Calculations on V6WFe [Amm2] (+1% biaxial strain in the (001) plane) with DFT (r2SCAN) yield a volume of 13 Å³ per atom.
Calculations on SrMgO4 [C2] (+1% biaxial strain in the (100) plane) with MACE-MPA-0 (machine-learned potential) yield a volume of 13 Å³ per atom.
Calculations on Co3PdNi4 [C2/m] (+2% biaxial strain in the (100) plane) with DFT-PBEsol yield a volume of 11 Å³ per atom.
Calculations on BaSrCa4P2Bi2 [P4mm] (P4mm order with 0% unlike pairs) with hybrid DFT (HSE06) yield a volume of 37 Å³ per atom.
Calculations on zinc-blende MnTe with DFT (LDA) yield a volume of 28 Å³ per atom. As measured, MnTe (P63/mmc) has a volume of 25.08 Å³/atom (diffraction).
With hybrid DFT (HSE06), we obtain for Mg2TiO4 [Imma] a volume of 11 Å³ per atom.
With PET-MAD-S 1.6 (machine-learned potential), we obtain for Ba2Cu2AsSbF2 [P4mm] (-1.2% biaxial strain in the (001) plane) a volume of 22 Å³ per atom.
Calculations on ordered Sn0.125Ge0.625Si0.25 [Pmm2] with DFT-PBEsol yield a volume of 23 Å³ per atom.
With vdW-DF-cx, we obtain for BaRuN3 [C2/m] a volume of 19 Å³ per atom.
Calculations on ordered IrBiTe0.25S0.75 [R3] with hybrid DFT (HSE06) yield a volume of 20 Å³ per atom.
With DFT (r2SCAN), we obtain for InAl5As3P3 [P3m1] (at 1.5 GPa) a volume of 22 Å³ per atom.
Calculations on In5N4P [R3m] (+2% uniaxial strain along [11-20]) with PET-MAD-S 1.6 (machine-learned potential) yield a volume of 17 Å³ per atom.